At the G0W0 with spin-orbit coupling level, Rh2S3 (Pbcn) shows a calculated band gap of 1.00 eV. As measured, Rh2S3 (Pbcn) has a band gap of 0.8 eV (300 K, thermal activation).
At the HSE06 level, Mg2TeO5 (C2/c) shows a calculated band gap of 4.48 eV.
At the r2SCAN+rVV10 level, K2MgSnTe4 (I-42m) shows a calculated band gap of 1.22 eV.
According to HSE06, Cr4InSe8 (F-43m) has a calculated band gap of 0.00 eV.